DFT results

Task: estimate the HISS result for Be4CdTe5 (I-4m2) (+1.6% uniaxial deformation along [001]).
Answer: calculated direct band gap 2.800 eV, strain energy 1.451 meV/atom and applied uniaxial stress (σ > 0 for tension) 1.206 GPa

Task: estimate the AM05 result for ScAlO3 (P21/m) (-3% biaxial strain in the (100) plane).
Answer: calculated direct band gap 4.920 eV

Task: estimate the r²SCAN0 result for GaInPSb (Pmm2).
Answer: calculated direct band gap 1.344 eV

Task: estimate the HSE result for InN4ScY2 (Pmm2) (-3.6% uniaxial deformation along [001]).
Answer: calculated direct band gap 1.729 eV

Task: estimate the DFT-LDA result for 15R-SZn (R3m) (-1.5% uniaxial deformation along [1-100]).
Answer: calculated direct band gap 2.388 eV
In the lab, unstrained SZn (zincblende, F-43m) shows a band gap of 3.54 eV (300 K, direct).

Q: What does MGGAC give for chalcopyrite CuInS2 (I-42d) (-2% equibiaxial strain in (100))?
A: The calculated direct band gap is 0.668 eV.
In the lab, unstrained CuInS2 (I-42d) shows a band gap of 1.5 eV (optical absorption and thermoreflectance).

Q: What does HSE give for AsMgSbSn (R3m)?
A: The calculated direct band gap is 0.631 eV.

Task: estimate the LDA (VWN) result for Pb2SSe (I41/amd) (at 2 GPa).
Answer: calculated direct band gap 0.147 eV
As measured, PbS0.5Se0.5 (alloy, Fm-3m) at ambient pressure has a band gap of 0.33 eV (300 K).